First-principles data

| formula | space group | functional | shear modulus [GPa] | Young's modulus [GPa] | measured |
|---|---|---|---|---|---|
| ZnNiMn$_{4}$B$_{4}$ | Pmm2, no. 25 | r2SCAN | 141 | 337 | - |
| Al$_{4}$ScMn$_{3}$O$_{12}$ | Im$\bar{3}$, no. 204 | r²SCAN+U | 146 | 363 | - |
| NiSiSe | P2$_{1}$3, no. 198 | PBE | 71 | 176 | - |
| Ni$_{2}$FeTa$_{6}$ | I4/mcm, no. 140 | r2SCAN | 74.5 | 202 | - |
| δ-MoN | P63mc | PBE | 211 | 522 | shear modulus = 190 GPa (ultrasonic sound velocities) |
| VAlF$_{6}$ | R$\bar{3}$, no. 148 | r²SCAN+U | 49.9 | 103 | - |
| NaO$_{3}$ | Pmmn, no. 59 | r²SCAN+rVV10 | 8 | 21 | - |
| Mo$_{2}$VSi$_{6}$ | C222, no. 21 | r2SCAN | 169.6 | 401 | - |